First-principles data

According to r²SCAN, Zn₃HgW₂O₈ [P1] (-2.4% uniaxial strain along [001]) has a calculated bandgap energy of 1.47 eV.

At the r²SCAN+SOC level, Pd₁₀ZnHg [C2/m] shows a calculated bandgap energy of 0.00 eV.

According to vdW-DF-C09, Bi₂Se₃ (bismuth triselenide) [P4̄2₁c] has a calculated bandgap energy of 0.80 eV. Experiment gives Bi2Se3 (tetradymite type, R-3m) a band gap of 0.28 eV.

According to HSE06, Sr₅Se₄Te [Immm] has a calculated bandgap energy of 2.79 eV.

According to DD-r²SCANH+SOC, Zn5S2SeTe2 [Cm] (-1% biaxial strain in the (001) plane) has a calculated bandgap energy of 2.24 eV.

According to r²SCAN, NiCd3O4 [Pmmm] has a calculated bandgap energy of 0.23 eV.

According to M05-2X, SnGe₂SiO₈ [C2/m] has a calculated bandgap energy of 7.99 eV.

At the revM06 level, Sr4Ti3O10 [I4/mmm] shows a calculated bandgap energy of 5.42 eV. In experiments on Sr4Ti3O10 (I4/mmm), the band gap is 3.39 eV (film, 49.3 nm, in the basal plane, ellipsometry and reflectivity).